Calculated properties

At the revPBE level, Cd3SiS (P3m1) shows a DOS near E_F (about ±0.2 eV) of 0.419 states/eV per atom.

According to DFT-LDA, ordered Hf0.5Ti0.5Ge (Cmmm) has a DOS near E_F (about ±0.2 eV) of 0.462 states/eV per atom.

According to DFT (PBE), TiTaRu2 (Fm-3m) (at 3 GPa) (remark: doubtful) has a DOS near E_F (about ±0.2 eV) of 0.848 states/eV per atom.

According to DFT (PBEsol), LaCdGa (P-6m2) has a DOS near E_F (about ±0.2 eV) of 0.819 states/eV per atom and a Fermi-surface average of v_F of 3.794 10⁵ m/s.

According to DFT (PBE), β-NiAl has a DOS near E_F (about ±0.2 eV) of 0.414 states/eV per atom and a Fermi-surface average of v_F of 7.207 10⁵ m/s.

At the PBEsol+D3(BJ) level, Ag3Sb (Pmm2) shows a DOS near E_F (about ±0.2 eV) of 0.274 states/eV per atom and a Fermi-surface average of v_F of 9.300 10⁵ m/s.

According to DFT-LDA, SbVBi2I2 (P-6m2) has a DOS near E_F (about ±0.2 eV) of 0.977 states/eV per atom, a spin polarisation in the vicinity of the Fermi level of -1.50 % and a maximum site-projected spin moment of 1.613 μ_B.

At the r2SCAN meta-GGA level, TiHf2NbC4 (C2/m) (-1.6% biaxial strain in the (100) plane) shows a DOS near E_F (about ±0.2 eV) of 0.202 states/eV per atom, an E_strain of 11.29 meV per atom and a half-trace of the in-plane stress tensor (compression negative) of -10.03 GPa.

According to DFT (PBEsol), WGeSi (I4mm) has a DOS near E_F (about ±0.2 eV) of 0.161 states/eV per atom.

According to PBE+rVV10L, CrFeGe (P-62m) has a DOS near E_F (about ±0.2 eV) of 0.819 states/eV per atom, a spin polarisation in the vicinity of the Fermi level of 65.64 % and a maximum site-projected spin moment of 1.915 μ_B.

According to DFT (PBE), Ti (Im-3m) has a DOS near E_F (about ±0.2 eV) of 2.300 states/eV per atom and a Fermi-surface average of v_F of 2.976 10⁵ m/s.

According to PBE+D3, body-centered tetragonal In has a DOS near E_F (about ±0.2 eV) of 0.441 states/eV per atom, a Fermi-surface average of v_F of 14.90 10⁵ m/s, a polycrystalline shear modulus in the Voigt-Reuss-Hill approximation of 5.21 GPa, an isotropic Young's modulus in the Voigt–Reuss–Hill (VRH) scheme of 14.98 GPa, a C11 of 46.75 GPa and a C12 of 34.19 GPa. Experiment gives it a shear modulus of 3.63 GPa (A6 (tetragonal)), a Young's modulus of 11 GPa (face-centered tetragonal, 298 K), a C11 of 44.5 GPa (single crystal, 293 K) and a C12 of 40.06 GPa (tetragonal, single crystal, 300 K, adiabatic).

At the MS2 level, ordered Hf0.5Zr0.5N (P4/mmm) shows a DOS near E_F (about ±0.2 eV) of 0.298 states/eV per atom and a Fermi-surface average of v_F of 10.51 10⁵ m/s.

According to DFT (PBEsol), MnO2 (Pnnm) has a DOS near E_F (about ±0.2 eV) of 0.240 states/eV per atom and a maximum site-projected spin moment of 2.157 μ_B. As measured, MnO2 (P42/mnm) has an ordered moment of 2.34 μB (for Mn).

According to DFT (PBEsol), KNaBiNbO6 (Pmmm) (remark: doubtful) has a DOS near E_F (about ±0.2 eV) of 0.177 states/eV per atom.

At the r2SCAN meta-GGA level, Pb2CuHgO4 (P4/mmm) shows a DOS near E_F (about ±0.2 eV) of 0.101 states/eV per atom.

According to RPBE, Hf2Ge (I4/mcm) (+2% biaxial strain in the (001) plane, other dimensions held) has a DOS near E_F (about ±0.2 eV) of 0.395 states/eV per atom.

According to DFT (PBEsol), In2AlNSb2 (P3m1) (at 2 GPa) has a DOS near E_F (about ±0.2 eV) of 0.218 states/eV per atom.

According to r2SCAN meta-GGA, MnRuPtGa (F-43m) has a DOS near E_F (about ±0.2 eV) of 0.544 states/eV per atom, a Fermi-surface average of v_F of 2.781 10⁵ m/s, a spin polarisation in the vicinity of the Fermi level of 78.65 % and a maximum site-projected spin moment of 3.673 μ_B.

At the LDA (VWN) level, a nanosheet of ReMoS4 shows a DOS near E_F (about ±0.2 eV) of 0.494 states/eV per atom.

According to DFT (PBE), LaNi4Cu (P-6m2) (+1.5% uniaxial strain along [0001]) has a DOS near E_F (about ±0.2 eV) of 1.001 states/eV per atom, a maximum site-projected spin moment of 0.000 μ_B and a spin polarisation in the vicinity of the Fermi level of -28.41 %.

At the r2SCAN meta-GGA level, TiTa2Nb2N5 (R3m) shows a DOS near E_F (about ±0.2 eV) of 0.443 states/eV per atom.

At the r2SCAN meta-GGA level, CoNi (P63/mmc) shows a DOS near E_F (about ±0.2 eV) of 0.985 states/eV per atom, a Fermi-surface average of v_F of 3.467 10⁵ m/s, a spin polarisation in the vicinity of the Fermi level of -72.68 % and a maximum site-projected spin moment of 1.880 μ_B. In experiments on CoNi (alloy, Fm-3m), the ordered moment is 1.8 μB (for Co, neutron diffuse scattering).

According to revPBE, ScVMo2 (P2/m) has a DOS near E_F (about ±0.2 eV) of 1.075 states/eV per atom and a Fermi-surface average of v_F of 3.543 10⁵ m/s.